Calculated properties

With rev-vdW-DF2, we obtain for tricobalt boride (Pnma, No. 62) a volume of 9 Å³ per atom. Experiment gives Co3B (Pnma) a volume of 9.54 Å³/atom (diffraction).
Calculations on interfacial Cl in the Ir(111)/Ta-TaN(0001) coincidence interface (Ta-terminated TaN, WC structure type) (area per solute 1.02 nm², supercell with 16:13 surface cells, rotation angle 13.9°, in-plane strains in TaN of 2.7% and 2.7%) with DFT (PBEsol) (remark: not checked against measurements; an idealized interface, with no sites tried inside the TaN) yield a segregation energy from a substitutional site in bulk Ir (negative if bound) (most stable site) of -1.30 eV.
With r2SCAN meta-GGA, we obtain for a Ga atom (bonded to 4 O at 1.82 to 1.90 Å) in amorphous InGaZnO₄ generated with a cooling rate of 270 K/ps (quenched sample no. 1, free of defects) (remark: such values missed their lab check; a learned potential made the glass) a quadrupole coupling C_Q of ⁷¹Ga of 15.3 MHz and a field-gradient asymmetry η of 0.48.
Calculations on a free-standing rutile (P42/mnm) TiO₂(001) slab with 5 cation layers (bare surfaces) with r²SCAN+rVV10 (remark: not checked against measurements) yield an effective coordination number in cation layer 1 (counted from the surface, mean of both faces) of 3.85, an effective coordination number in cation layer 2 (counted from the surface, mean of both faces) of 5.3 and an effective coordination number in cation layer 3 (counted from the surface, mean of both faces) of 5.2.
With rev-vdW-DF2, we obtain for W on Si's site in free-standing monolayer WSi2N4 a most stable charge with Fermi level in mid gap of 0.00 e.
Calculations on AsH3 adsorbed on bare Si(100), with buckled dimers (p(2×2)) (coverage 0.85 per nm², reacted: split into AsH2 (on Si) and H (on Si), 1 As-H bond opened) with RPBE-D3//r²SCAN+rVV10 (remark: the same calculation in r2SCAN+rVV10 missed its lab check; other products may be lower) yield a reactive adsorption energy from the gas (negative if exothermic) of -1.95 eV.
Calculations on the band of the Si-O stretch of O bonded to Hf and Si (mixed with the Hf-O stretch of O bonded to Hf and Si; motion of the slab's own bonds; one mode per cell) at the reacting site after the step O-H* + HfCp(NMe2)3 → O-Hf(C5H5)(NMe2)2* + HNMe2 on α-cristobalite SiO₂(101) surface with 4.9 single silanol groups per nm² (cell covering 1.6 square nanometres) with r²SCAN+rVV10 (remark: not checked against measurements; the product may have lower forms) yield an infrared intensity (per cell, field normal to the surface) of 380 km/mol.
With HSE06 hybrid DFT, we obtain for Mn on In's site in zinc-blende InAs (F-43m) a distance from the Mn atom to its nearest neighbour, As (charge 0) of 2.53 Å, a displacement of the Mn atom from the lattice site (charge 0) of 0.06 Å, a distance from the Mn atom to its nearest neighbour, As (charge -1) of 2.55 Å and a displacement of the Mn atom from the lattice site (charge -1) of 0.07 Å.